Simulation summary

crystal; symmetry; system; method; remark; result; experiment
GaRhSc₂; Fm3̄m, #225; (111) surface plane; r2SCAN+rVV10; -; surface energy 1.57 J/m2; -
InN₂Zr₃; P6̄m2, #187; -; r2SCAN; -; formation energy per atom -1.40 eV/atom; -
Sr2PdGa3; P-6m2; -; r2SCAN; -; mean atomic volume 25.2 A^3/atom; -
CoO₆TeZn₂; R3, #146; (21̄1̄6) surface plane, on: anion; r2SCAN+U; -; H adsorption energy at an anion site -1.58 eV; -
Al7HfTa16O48; Fmmm; -; r2SCAN; -; "theoretical density 8.54 g/cm3; energy relative to competing phases 48 meV per atom; crystal binding energy relative to isolated atoms 7.17 eV/atom"; -
La₇N₁₆O₈Ta₈V; P1, #1; (100) surface plane; r2SCAN; may be polar; surface energy 1.49 J/m2; -
BO₁₆P₃Sb₄; Cm, #8; -; vdW-DF-cx; -; formation energy per atom -1.78 eV/atom; -
Ge₃HNaO₉Sr₂; P1̄, #2; -; TASK; -; calculated bandgap 5.44 eV; -
N₅Zr₈; P4̄m2, #115; (001) surface plane; r2SCAN; -; surface energy 1.66 J/m2; -
delta′-NbN; P63/mmc; interstitial P; r2SCAN; -; Δμ_tot of the cell upon incorporation of a single P atom 0.00 μB; -
GaO₆Y₃; Cmc2₁, #36; -; DD-r2SCANH with spin-orbit coupling; -; calculated bandgap 6.59 eV; band gap = 5.49 eV (powder, UV-visible absorption)
F₄SnZn; P1̄, #2; -; r2SCAN+rVV10; -; formation energy per atom -2.52 eV/atom; -
perovskite potassium magnesium trifluoride; Pm3̄m, #221; -; r2SCAN; -; mean atomic volume 12.6 A^3/atom; volume = 12.70 Å³/atom (diffraction)
BiSb₃Te₆; Cm, #8; -; r2SCAN+rVV10; -; "theoretical density 6.66 g/cm3; energy relative to competing phases 1 meV per atom; crystal binding energy relative to isolated atoms 2.76 eV/atom"; -
K₂MgO₄Sn; I4̄, #82; -; HSE06; -; calculated minimum direct band gap 4.42 eV; -
rock-salt manganese monoxide; Fm3̄m, #225; (100) surface plane; r2SCAN; -; "CO adsorption energy (r2SCAN) -0.32 eV; H₂O adsorption energy (r2SCAN) -0.54 eV; r²SCAN relative adsorption energy ΔΔE_ads(CO − H₂O) 0.22 eV"; -
MgHg2Se2S; Cmc21; -; r2SCAN; -; net magnetization 0.00 Bohr magnetons per atom; -
CsCuSe₃Zr; Cmcm, #63; -; r2SCAN; -; "theoretical density 5.37 g/cm3; energy relative to competing phases -76 meV per atom; crystal binding energy relative to isolated atoms 4.32 eV/atom"; -
magnesium thiocyanate (Mg(SCN)₂); C2/c, #15; -; HSE06; -; calculated bandgap 4.21 eV; -
C₂SeU₂; C2/c, #15; (201) surface plane; r2SCAN+rVV10; -; surface energy 1.38 J/m2; -
Y5Pb3; P63/mcm; (11-22) surface; r2SCAN; -; work function 3.52 eV; -
BiErO₃; Ibca, #73; against: water; G0W0@r2SCAN; 4f levels left out; quasi-particle gap from single-shot GW 3.62 eV; -
cubic Laves phase GdNi₂; -; (331) surface plane; r2SCAN; -; work function 3.23 eV; -
Zr2Ni6Cu; C2/m; -; r2SCAN; -; mean atomic volume 12.8 A^3/atom; -